ordered PbHf$_{0.5}$Zr$_{0.5}$O$_{3}$ [P4/mmm, tetragonal] by LDA => theoretical band gap E$_{g}$ 2.4 eV
D022 niobium trialuminide, biaxially strained by +2.25% in the (001) plane by PBEsol => (001) out-of-plane strain -0.817 %
ordered Si$_{1.5}$Ge$_{1.5}$N$_{4}$ [Pm, monoclinic], biaxially strained by +0.75% in the (010) plane by PBEsol => average volume per atom 12 Å3/atom
3C-silicon carbide, -1% uniaxial deformation along [001] by PBE => lowest Γ-point phonon frequency excluding acoustic modes (imaginary reported as negative) 777.9 1/cm
Al2TaNbO8 [I-4m2] by LDA => average electron effective mass 1.75 mₑ
C2 Pb1 Si1 [R3m, rhombohedral] by BLYP => average volume per atom 15 Å3/atom
cubic lead titanium oxide by AM05 => hole effective mass (harmonic mean over directions) 0.424 mₑ
Ni1 Si4 Ti1 [R$\bar{3}$m, rhombohedral], +0.5% uniaxial deformation along [11$\bar{2}$0] by LDA => theoretical band gap E$_{g}$ 0.0 eV
Al5 Ta3 [Pmmm, orthorhombic], +2.4% (010) biaxial strain, out-of-plane dimension fixed by r2SCAN => theoretical band gap E$_{g}$ 0.0 eV
ordered In$_{0.75}$Sc$_{0.25}$N [P3m1, trigonal], using the In$_{3}$AlN$_{4}$ cell parameters by PBEsol => B$_{0}$ 183 GPa
Al1 In1 O3 [R3m, rhombohedral], -3% (11$\bar{2}$0) biaxial strain, out-of-plane dimension fixed by r2SCAN+rVV10 => average electron effective mass 0.31 mₑ
Chevrel-type LuMo$_{6}$S$_{8}$ by SevenNet-l3i5 (machine-learned potential) => average volume per atom 18 Å3/atom
L12 FePd$_{3}$, biaxially strained by +0.8% in the (110) plane by PBE => net spin moment 1.1 Bohr magnetons per atom [experimental value: unstrained FePd3 (Pm-3m): saturation moment per atom 1.09 μB (experimental moment per formula unit)]
MoSSe [P-6m2], -2.25% biaxial strain in the (0001) plane by PBE+D3(BJ) => (0001) out-of-plane strain 0.856 %
γ-gallium(II) selenide [R3m, rhombohedral] by GW (G0W0 from PBE) => theoretical band gap E$_{g}$ 1.7 eV [experimental value: band gap 2.0 eV]
Mo1 Si4 Ta3 [Pm, monoclinic] by PBE => average volume per atom 15 Å3/atom
ordered In$_{0.5}$GaAl$_{0.5}$S$_{3}$ [R3, rhombohedral] by r2SCAN => hole effective mass (harmonic mean over directions) 0.628 mₑ
ordered Ga$_{1.5}$Al$_{0.5}$NP [P3m1, trigonal] by PET-OMat-S (machine-learned potential) => elastic constant C$_{44}$ 48.60 GPa, ν$_{H}$ 0.264, calculated Vickers hardness (empirical relation) 8.897 GPa, longitudinal wave velocity of the polycrystalline aggregate 6.542 km s⁻¹, polycrystalline transverse sound velocity 3.705 km s⁻¹, elastic Debye temperature θ$_{D}$ 489.1 K
spinel silicon nitride, biaxially strained by -1.5% in the (001) plane by HSE06@PBE => theoretical band gap E$_{g}$ 4.7 eV [experimental value: unstrained Si3N4 (γ, spinel, Fd-3m): band gap 5.05 eV]
Ga [I-43d], +1.5% uniaxial strain along [110] by LDA => theoretical band gap E$_{g}$ 0.0 eV [experimental value: unstrained Ga (phase not stated): band gap 0 eV (a metal, no gap)]
C15 Laves phase BaPd$_{2}$ by PBEsol => average volume per atom 21 Å3/atom
Br6 Ge1 Zn1, atomically thin sheet by PBEsol => E$_{vac}$ − E$_{CBM}$ 5.3 eV
Ba1 Mo1 O8 P2 [C2/m, monoclinic], +2% [001] uniaxial strain, lateral dimensions fixed by LDA => largest atomic spin magnetic moment 1.550 μ_B [experimental value: Ba1 Mo1 O8 P2 (C2/m): ordered moment 1.42 μB (for Mo, with a calculated covalent form factor, at 1.5 K, by neutron diffraction, on a powder)]
Co3 Ir1 Si4 [R3, rhombohedral] by PBE => average volume per atom 12 Å3/atom
K1 La1 O6 Ti1 Zr1 [P2/m, monoclinic], under 4.5 GPa by PET-OMat-S (machine-learned potential) => average volume per atom 13 Å3/atom
Br1 I2 K1 Sn1 [Amm2, orthorhombic], under 3 GPa by PET-OMat-S (machine-learned potential) => average volume per atom 41 Å3/atom
Co1 Ni2 Sn1 [F$\bar{4}$3m, cubic] by MACE-MPA-0 (machine-learned potential) (remark: not the ground state; without LO-TO splitting) => highest optical phonon frequency at Γ 207 1/cm
L10 MnGa [P4/mmm], at 6 GPa by LDA (remark: without LO-TO splitting) => highest optical phonon frequency at Γ 303 1/cm
Cd4 Mg3 Se1 Te6 [Cm, monoclinic], +2% (001) biaxial strain, out-of-plane dimension fixed by PBEsol (remark: doubtful) => strain energy per atom 6.526 meV per atom
Nb4CN2 [I4/mmm], +1.5% biaxial strain in the (001) plane by WC => N(E) within ~0.2 eV of E$_{F}$ 0.479 states/eV per atom
Cl1 Cs2 P1 Rb2 [R$\bar{3}$m, rhombohedral] by HSE03 (remark: doubtful: the step to a band edge, which was taken from another method's bands, may not hold here) => theoretical band gap E$_{g}$ 0.4 eV
Al3 As1 Sb2 [I$\bar{4}$m2, tetragonal] by PET-OMAD-S (machine-learned potential) => elastic constant C$_{44}$ 38.95 GPa, ν$_{H}$ 0.267, calculated Vickers hardness (empirical relation) 4.523 GPa, longitudinal wave velocity of the polycrystalline aggregate 4.795 km s⁻¹, polycrystalline transverse sound velocity 2.702 km s⁻¹, elastic Debye temperature θ$_{D}$ 298.5 K